Calculated properties

When WTi2SnS8 (space group C2/m) (+1% uniaxial strain along [001]) is calculated with GFN1-xTB (tight binding), the atomic volume is 19 Å^3/atom. When ordered Hg₀.₅Zn₀.₅Se (space group R3m, no. 160) is calculated with PET-OMat-S (machine-learned potential), the atomic volume is 27 Å^3/atom. We ran PBEsol on PtPd₃Ge₂Si₂ (space group Pm, no. 6) and found that its atomic volume is 15 Å^3/atom. We ran PBE+D3(BJ) on TaTe₂ (tantalum ditelluride) (space group P6₃/mmc, no. 194) and found that its atomic volume is 25 Å^3/atom. As measured, TaTe2 (C2/m) has a volume of 26.32 Å³/atom (diffraction). When SbB₃N₄ (space group Imm2, no. 44) is calculated with GFN1-xTB (tight binding), the atomic volume is 13 Å^3/atom. When Cd6Se5Te (space group R3) (+2% uniaxial strain along [0001]) is calculated with PBEsol, the atomic volume is 29 Å^3/atom. When 2H-WSe2 (space group P63/mmc) (+0.5% biaxial strain in the (0001) plane) is calculated with PBE+D3(BJ), the atomic volume is 20 Å^3/atom. In experiments on unstrained WSe2 (P63/mmc), the volume is 20.26 Å³/atom (diffraction). When TaNb₇C₄N₄ (space group C2, no. 5) (+0.8% (001) biaxial strain) is calculated with MACE-MPA-0 (machine-learned potential), the atomic volume is 11 Å^3/atom.